trigonal Si₂CGe (space group P3m1) was studied in PBE, where its formation energy from the elements equals 0.39 eV atom⁻¹. A free-standing 2D crystal of trigonal WSSe (space group P3̄m1) (1 ML) was studied in PET-OMat-S (machine-learned potential) (remark: doubtful: it includes the strain energy of another functional's geometry), where its formation energy from the elements equals -0.68 eV atom⁻¹. As measured, bulk LiCl (NaCl structure, Fm-3m) has a band gap of 9.5 eV (approximate value). Within r²SCAN, the (10-10) surface of LiCl (space group P63mc) (3.4 Å film) is found to have a calculated bandgap energy of 6.81 eV. Cd substituting for Sb (next to 6 Te) in GeSb2STe3 (space group R3m) (1 in 8) was studied in rev-vdW-DF2, where its cell parameter a equals 4.166 angstrom, its unit-cell edge length c equals 39.92 angstrom, its doped-site bond distance d_avg, averaged over the 6 nearest neighbours equals 3.050 angstrom and its relative change in volume per atom equals -0.951 %. In experiments on In (I4/mmm), a = 4.598 Å (tetragonal, 298 K, face-centred cell). Within r²SCAN, bct indium (remark: doubtful: the cell's symmetry or starting geometry may have kept it from a lower structure) is found to have a cell parameter a of 3.391 angstrom and a unit-cell edge length c of 4.572 angstrom. A (112̄0)-oriented surface of 15R-zinc sulphide (5.8 Å slab) was studied in LDA (remark: doubtful: it includes the strain energy of another functional's geometry), where its γ_surf equals 0.65 J/m². Experimentally, Y2O3 (cubic, Ia-3) has a mean surface energy of 1.66 J/m² (surface enthalpy). Within LDA, the (0001) surface of Y2O3 (space group R-3c) (10.0 Å film) is found to have a γ_surf of 1.78 J/m². Within r²SCAN, a (010)-oriented surface of monoclinic TaVO₅ (tantalum vanadium oxide) (space group P2₁/m) (7.4 Å slab) is found to have a calculated smallest valence-to-conduction band gap at the same k-point of 2.021 eV. A neutral O interstitial in OsAl2 (space group I4/mmm) (under -1.6% of biaxial strain in the (001) plane, 27-atom cell) was studied in HSE06@PBE (remark: doubtful: the step to a band edge, which was taken from another method's bands, may not hold here), where its calculated widest band gap in the vicinity of the Fermi level equals 0.993 eV and its calculated HOMO-LUMO energy gap ΔE_HL equals 0.993 eV. Within PBEsol, a neutral N vacancy (next to 3 Mg and 1 Sn) in MgSnN2 (space group R3m) (28-atom cell, from the pure elements) is found to have a defect formation enthalpy ΔH_f of 0.77 eV. Within PBEsol, a neutral Te interstitial in BeHgZn2Te4 (space group Pm) (32-atom cell) is found to have a calculated widest band gap in the vicinity of the Fermi level of 0.806 eV and a calculated HOMO-LUMO energy gap ΔE_HL of 0.806 eV. A neutral Cs vacancy defect (VCs) (10-fold site) in monoclinic CsGaTe₂ (cesium gallium telluride) (space group C2/c) (vs. pure elements, 32 atoms/cell) was studied in MACE-MPA-0 (machine-learned potential), where its defect formation enthalpy ΔH_f equals 2.36 eV. Within PET-MAD-S 1.6 (machine-learned potential), rhombohedral HfZrC₂ (hafnium zirconium carbide) (space group R3̄m) is found to have a cell volume per atom of 12.8 A^3/atom. Within PBE, Ga incorporated on the Ge sublattice (GaGe) (site 1 of 3) in monoclinic germanium carbide (space group C2) (1-in-15 replacement) is found to have a cell parameter a of 4.203 angstrom, a unit cell dimension b of 20.61 angstrom, a unit-cell edge length c of 2.718 angstrom, a doped-site bond distance d_avg, averaged over the 2 nearest neighbours of 2.020 angstrom and a relative change in volume per atom of -0.644 %. Within r²SCAN, a (0001)-oriented surface of hexagonal Sr₃CrN₃ (strontium chromium nitride) (space group P6₃/m) (5.2 Å slab) is found to have a γ_surf of 0.70 J/m². Experimentally, InP (F-43m) has a surface energy of 0.86 J/m² (single crystal, (110) face, indentation bend fracture). A (112̄0)-oriented surface of wurtzite indium phosphide (8.4 Å slab) was studied in Vashishta (force field), where its γ_surf equals 0.52 J/m². A free-standing 2D crystal of monoclinic TeCrO₆ (space group Pm) (N = 2 layers) was studied in PBE+D3(BJ) (remark: doubtful), where its mean nearest-neighbour distance equals 1.725 angstrom, its vertical height h between the lowest and highest atoms equals 9.152 angstrom and its average interlayer spacing equals 4.928 angstrom. Na3Ag2Cl5 (space group R-3m) was studied in PET-MAD-S 1.6 (machine-learned potential), where its isotropic shear modulus μ (Hill approximation) equals 12.51 GPa and its E_VRH equals 33.49 GPa. Experimentally, NiSi3P4 (I-42m) has a = 5.155, c = 10.345 Å (tetragonal famatinite type, 300 K, powder XRD). NiSi3P4 (space group I-42m) was studied in PBEsol, where its cell parameter a equals 5.167 angstrom and its unit-cell edge length c equals 10.33 angstrom. A (110)-oriented surface of cubic CoFe intermetallic (space group Pm3̄m) (8.0 Å slab) was studied in PBEsol, where its mean nearest-neighbour distance equals 2.377 angstrom, its vertical distance between the film's topmost and bottommost nuclei equals 5.992 angstrom and its min. internuclear distance equals 2.329 angstrom. The (100) surface of La2Ni2In (space group P4/mbm) (15.0 Å film) was studied in r²SCAN, where its density of states within about 0.2 eV of the Fermi energy equals 0.736 states/eV per atom. Within PET-OMat-S (machine-learned potential), Zn substituting for In (site 1 of 2) in In2GaSb3 (space group P3m1) (1 in 8) is found to have an energy of substitution of 0.19 eV. A neutral Li self-interstitial (Liᵢ) in orthorhombic lithium cuprate (space group Immm) (cell size N_atoms = 25) was studied in HSE06 (remark: doubtful), where its calculated widest band gap in the vicinity of the Fermi level equals 1.762 eV. Cs2RbSn3Br9 (space group P-3m1) was studied in revPBE (remark: doubtful: it includes the strain energy of another functional's geometry), where its formation energy from the elements equals -1.25 eV atom⁻¹.